DFT results

When Ru7Ir (Fmm2, no. 42) is calculated with PBEsol, the wavenumber of the lowest-lying optical phonon at the Brillouin zone centre (negative if imaginary) is 135.5 cm^-1, the λe-ph is 0.416 and the 300 K electron mean free path is 8.390 nm.
We ran HSE06 on thortveitite-type In2Si2O7 (uniaxial strain ∥ [001]: -1%) and found that its atomic volume is 11.9 Å^3/atom. Experiment gives unstrained In2Si2O7 (C2/m) a volume of 11.89 Å³/atom (300 K, diffraction).
We ran r2SCAN on Rb2LiAsF6 (Fm-3m, no. 225) and found that its formation energy per atom is -2.71 eV per atom.
We ran PET-OMat-S+D3(BJ) (machine-learned potential) on Cu2MnTiS2Se2 (Fmm2, no. 42) (remark: not the ground state) and found that its incompressibility is 76 GPa.
When Cs2SiCl4Br2 (I4/mmm, no. 139) is calculated with PBEsol, the wavenumber of the lowest-lying optical phonon at the Brillouin zone centre (negative if imaginary) is 41.97 cm^-1, the average electronic part of the relative permittivity is 3.034, the orientationally averaged refractive index in the long-wavelength limit is 1.742 and the double refraction (ne − no) is 0.028.
We ran rev-vdW-DF2 on Pb2HfZrO6 (P1, no. 1) and found that its atomic volume is 14.3 Å^3/atom.
We ran r2SCAN on Mg2HgZn2Te5 (R3m, no. 160) (pressure: 2 GPa) and found that its wavenumber of the lowest-lying optical phonon at the Brillouin zone centre (negative if imaginary) is 15.20 cm^-1.
We ran SG4 on RuPt5Al6 (C2/m, no. 12) and found that its mean density of states in a window of roughly ±0.4 eV centred on EF is 0.346 states/eV per atom.
We ran HSE06 on LuNiSiN (P4/nmm, no. 129) and found that its mean density of states in a window of roughly ±0.2 eV centred on EF is 0.223 states/eV per atom.
We ran MACE-MPA-0 (machine-learned potential) on VNi5 (Cmmm, no. 65) and found that its incompressibility is 214 GPa.
We ran PET-MAD-S 1.6 (machine-learned potential) on MoRu (P-6m2, no. 187) (remark: without LO-TO splitting) and found that its maximum zone-center phonon frequency (no LO-TO splitting) is 148 cm^-1.
When NbAl (P21/m, no. 11) is calculated with HSE06 (remark: doubtful: it includes the strain energy of another functional's geometry), the formation energy per atom is -0.38 eV per atom.
We ran PBEsol on RuRh (P-6m2, no. 187) and found that its θD from the mean sound velocity is 494.8 K.
We ran r2SCAN+D3(BJ) on TiPt2Se6 (P-3m1, no. 164) (pressure: 8 GPa) and found that its atomic volume is 18.9 Å^3/atom.
We ran optB88-vdW on Al3InSe4 (Pm-3m, no. 221) and found that its wavenumber of the lowest-lying optical phonon at the Brillouin zone centre (negative if imaginary) is 50.77 cm^-1.
We ran PBEsol+DMFT on Fe4SbAs (Imma, no. 74) and found that its max. long-lived d moment (PM state) is 2.146 Bohr magnetons and its largest equal-time local magnetic moment of any d shell is 2.510 Bohr magnetons.